{"formula": "InGaAlSb3", "sg": "Imm2", "xc": "r²SCAN+SOC", "remark": "doubtful: it includes the strain energy of another functional's geometry", "formation energy from the elements [eV atom⁻¹]": -0.2}
{"formula": "(101)-oriented TlSe-type thallium indium ditelluride surface", "case": "5.4 Å thick layer", "measured": "bulk TlInTe2 (I4/mcm): band gap 0.86 eV (indirect)", "xc": "LDA", "calculated band gap Eg [eV]": 0.9}
{"formula": "Ta3MoCo2", "sg": "Fmm2", "case": "(110) surface, 4.3 Å film", "xc": "PBE", "vacuum work function [eV]": 4.1}
{"formula": "RhPtCo3Al10", "sg": "Pm", "case": "neutral Co vacancy defect (VCo) (next to 8 Al, 1 Co and 1 Rh), cell size N_atoms = 30", "xc": "PBE", "near-Fermi-level density of states (DOS, window half-width ≈ 0.4 eV) [states/eV per atom]": 0.427}
{"formula": "cobalt disilicide", "case": "(110) thin film, roughly 11 angstroms thick", "xc": "RPBE", "near-Fermi-level density of states (DOS, window half-width ≈ 0.2 eV) [states/eV per atom]": 0.451}
{"formula": "ordered Hf0.5Zr0.5S2", "sg": "P-3m1", "case": "neutral Hf self-interstitial (Hf_i), 24-atom supercell, elemental reference states", "xc": "PBE+D3(BJ)", "remark": "doubtful", "formation enthalpy [eV]": -2.1}
{"formula": "delta3-molybdenum mononitride", "measured": "a = 5.725, c = 5.608 Å (hexagonal, N superlattice)", "xc": "PBE", "unit-cell parameter a [angstrom]": 5.750, "lattice parameter c [angstrom]": 5.658}
{"formula": "(001)-oriented rock salt scandium phosphide surface", "case": "15.9 Å thick layer", "xc": "r2SCAN", "vacuum work function [eV]": 4.5}
{"formula": "molybdomenite (lead selenite)", "case": "ultrathin sheet, layer number N = 1", "xc": "r²SCAN+rVV10", "cleavage energy [J/m2]": 0.7}
{"formula": "MgSn2Br6", "sg": "P-31m", "case": "neutral Sn vacancy defect (VSn), 27-atom supercell, elemental reference states", "xc": "PBEsol", "formation enthalpy [eV]": 1.9}
{"formula": "IrPtO4", "sg": "Pmmm", "xc": "PBE", "near-Fermi-level density of states (DOS, window half-width ≈ 0.4 eV) [states/eV per atom]": 0.514}
{"formula": "gold(III) oxide", "sg": "Fdd2", "xc": "HSE06@PBE", "calculated band gap Eg [eV]": 2.4}
{"formula": "(10-11)-oriented silver surface", "sg": "R-3m", "case": "12.3 Å thick layer", "xc": "SCC-DFTB (tight binding)", "near-Fermi-level density of states (DOS, window half-width ≈ 0.2 eV) [states/eV per atom]": 0.331}
{"formula": "Al4Hf2C5", "sg": "C2/m", "case": "C-site B (BC) (next to 5 Al), 1 out of 15", "xc": "PBEsol", "near-Fermi-level density of states (DOS, window half-width ≈ 0.4 eV) [states/eV per atom]": 0.203}
{"formula": "ScInAl2As4", "sg": "P3m1", "case": "Al-site Hg (HgAl) (site 2 of 4), Hg doping level: 25%", "xc": "LDA", "unit-cell parameter a [angstrom]": 4.109, "lattice parameter c [angstrom]": 27.72, "⟨d⟩ from the doped site to its 4 NNs [angstrom]": 2.594, "atomic volume change ΔΩ/Ω0 [%]": 2.003}
{"formula": "BiSb3Te6", "case": "ultrathin sheet", "xc": "PBE", "E_vac − E_VBM [eV]": 5.0}
{"formula": "In6P2SbAs3", "sg": "Pm", "xc": "AM05", "remark": "doubtful: it includes the strain energy of another functional's geometry", "mixing enthalpy with respect to Pmm2 In3PAs2 and Pmm2 In3PSb2 [meV/atom]": 6.538}
{"formula": "ordered Sn2.25Si0.75O4", "sg": "C222", "xc": "r2SCAN", "unit-cell parameter a [angstrom]": 11.73, "cell parameter along the b axis [angstrom]": 11.98, "lattice parameter c [angstrom]": 5.727}
{"formula": "Sn2TiSiO8", "sg": "Immm", "xc": "PBE", "atomic volume [Å3/atom]": 11}
{"formula": "InGaAlN3", "sg": "P3m1", "xc": "PBEsol", "calculated largest gap near EF [eV]": 0.780, "calculated E_LUMO − E_HOMO [eV]": 0.780}
{"formula": "BN", "sg": "Fmm2", "case": "sheet, 3 layers", "measured": "BN (hexagonal layered, P63/mmc): smallest direct gap 6.36 eV (film, 300 K, photocurrent excitation spectroscopy)", "xc": "LDA", "calculated direct band gap [eV]": 4.025}
{"formula": "Hf4C3N", "sg": "R-3m", "case": "C-site Cl (ClC) (site 2 of 2), 1 out of 12", "xc": "PBE", "remark": "doubtful", "substitution energy E_sub [eV]": 1.9}
{"formula": "Tl3AsSe2S", "sg": "Cm", "xc": "PBE", "formation energy from the elements [eV atom⁻¹]": -0.3}
{"formula": "zinc-blende CdS", "sg": "F-43m", "case": "(110) surface, 10.3 Å film", "xc": "PBE", "remark": "doubtful: it includes the strain energy of another functional's geometry", "γ_surf [J/m2]": 0.4}
{"formula": "zinc-blende SiGe", "sg": "F-43m", "case": "(110) surface, 7.9 Å film, hydrogen-capped", "xc": "r2SCAN", "E_vac − E_CBM [eV]": 3.2}
{"formula": "(100)-oriented NaAg4Br5 surface", "sg": "C2/m", "case": "12.0 Å thick layer", "xc": "PBE", "γ_surf [J/m2]": 0.1}
{"formula": "iron(II) sulfide", "case": "Fe-site Bi (BiFe) in a sheet, Bi doping level: 25%", "xc": "LDA", "remark": "doubtful", "vacuum work function [eV]": 4.7}
{"formula": "WMoTe2Se2", "case": "ultrathin sheet", "xc": "PBEsol", "alloy formation energy referenced to the corresponding WMoTe4 and WMoSe4 sheets [meV/atom]": 8.730}
{"formula": "chromium silicon telluride", "sg": "R-3", "measured": "a = 6.76, c = 20.67 Å (rhombohedral layered, hexagonal setting, X-ray diffraction), density 5.621 g/cm³ (hexagonal, calculated from X-ray cell)", "xc": "PBE+D3(BJ)", "unit-cell parameter a [angstrom]": 6.742, "lattice parameter c [angstrom]": 19.83, "ρ [g cm⁻³]": 5.908, "average nearest-neighbour interatomic distance [angstrom]": 2.519, "mean interlayer spacing ⟨d⟩ [angstrom]": 6.611}
{"formula": "In6P5As", "sg": "C222", "case": "P-site Ge (GeP) (site 1 of 3), Ge doping level: 10%", "xc": "PBE", "remark": "doubtful", "M_tot per cell [Bohr magnetons]": 0.019, "max. atomic spin moment ms [Bohr magnetons]": 0.002}
{"formula": "RuCo2Ni2", "sg": "R-3m", "case": "Ni-site Mn (MnNi), Mn doping level: 12.5%", "xc": "PBE", "unit-cell parameter a [angstrom]": 2.565, "lattice parameter c [angstrom]": 30.91, "⟨d⟩ from the doped site to its 12 NNs [angstrom]": 2.571, "atomic volume change ΔΩ/Ω0 [%]": 0.710}
{"formula": "AuGe2", "case": "(311) film, about 8 Å thick, with Sn for the outermost Ge", "xc": "PBEsol", "average nearest-neighbour interatomic distance [angstrom]": 2.613, "thickness between the outermost atoms [angstrom]": 6.516, "nearest-neighbor distance between a substituted site and the rest of the film [angstrom]": 2.841}